Calculated properties

Within HSEsol, Cs₂PoI₆ in No. 87 (+4.5% isotropic strain within the (001) plane) is found to have a calculated energy band gap of 2.22 eV.
Within WC, BiYNa₂Te₄ in No. 10 is found to have a calculated energy band gap of 1.39 eV.
BiYF6 in Fm-3m was studied in HSE06, where its calculated energy band gap equals 6.93 eV.
Ga3AlP2Sb2 in Cmm2 (+4.5% uniaxial strain along [001], other dimensions held) was studied in r²SCAN+rVV10, where its calculated energy band gap equals 0.39 eV.
HfTiSi2C4 in P3m1 was studied in MS0, where its calculated energy band gap equals 1.30 eV.
ordered Cs₀.₂₅K₀.₇₅H in No. 139 was studied in r²SCAN+D3(BJ), where its calculated energy band gap equals 2.91 eV.
Within HSE06, AlZnNi₄Zr₂ in No. 164 is found to have a calculated energy band gap of 0.00 eV.
As measured, HgO (Pnma) has a band gap of 2.19 eV (photoconductivity). Within r²SCAN+SOC, NaCl-type mercury oxide is found to have a calculated energy band gap of 0.00 eV.
Within DD-r²SCANH, ordered CdS₀.₅Te₀.₅ in No. 122 is found to have a calculated energy band gap of 1.93 eV.
As measured, WTe2 (Pmn21) has a band gap of 0.07 eV (nanostructure, 1 layer, micro-focus laser ARPES at 30-40 K). 2H-tungsten telluride (+2% axial strain in the [0001] direction) was studied in r²SCAN+rVV10, where its calculated energy band gap equals 1.00 eV.
Within HSE06, GaRbH in No. 166 (in the unit cell of KGaH) is found to have a calculated energy band gap of 0.00 eV.
Within HISS+SOC, HfBa₂S₄ in No. 139 (-1.5% isotropic strain within the (001) plane) is found to have a calculated energy band gap of 2.02 eV.